Within DFT (PBEsol), Pb3Ge5 (space group P3m1) is found to have a density of 6.995 g/cm³, a mean distance to the nearest neighbour of 2.583 Å, a lattice constant a of 4.344 Å, a lattice constant c of 14.30 Å and a mean distance from the Pb site to its 4 nearest neighbours of 2.747 Å. NbNO (space group I4_1md, no. 109) (+2% [110] uniaxial strain) was studied in DFT (r2SCAN), where its computed band gap equals 1.36 eV. Experiment gives NbNO (P21/c) a band gap of 2.1 eV (film). Within DFT (PBE), Pb2NbTiO6 (lead niobium titanium oxide) (space group P4/mmm, no. 123) (+3.6% biaxial strain in (110), no Poisson relaxation) (remark: doubtful: the k-mesh, or the interpolation on it, may be too coarse) is found to have a density of states within about 0.2 eV of the Fermi level of 0.258 states/eV per atom. GaAlP2 (space group Pmc21) (+3.38% shear strain between [010] and [001]) was studied in DFT (PBE), where its mean distance to the nearest neighbour equals 2.375 Å, its shortest distance from Ga to its first shell of neighbours equals 2.374 Å and its longest distance from Ga to its first shell of neighbours equals 2.395 Å.